Computed values

Compound, Symmetry, Theory, Result, measured
monoclinic Ho(NO₃)₃, P2₁/c, r²SCAN+rVV10 shifted to the HSE06 gap, refractive index along the b axis at 589 nm 1.67; refractive index for 589 nm light polarised at an angle of 35° to the a-axis 1.69; index of refraction at 589 nm for light polarized 38° from the c-axis 1.81, -
orthorhombic C₁₂H₂₂N₄O₂, Fdd2, r²SCAN with spin–orbit coupling, VB spin splitting 0.00 meV; CB spin splitting 0.00 meV, -
tetragonal europium iron arsenide, I4/mmm, r²SCAN, elastic shear modulus 33.9 GPa; elastic modulus 85.9 GPa; ν 0.27; calculated density 7.19 g/cc; incompressibility K 60.5 GPa; universal anisotropy index A^U 0.47, "bulk modulus = 39.3 GPa (tetragonal, powder, 300 K, high-pressure XRD)"
CaAg5, P6/mmm, r²SCAN, elastic shear modulus 28.6 GPa; elastic modulus 76.4 GPa; ν 0.33; calculated density 7.72 g/cc; incompressibility K 75.9 GPa; universal anisotropy index A^U 0.10, -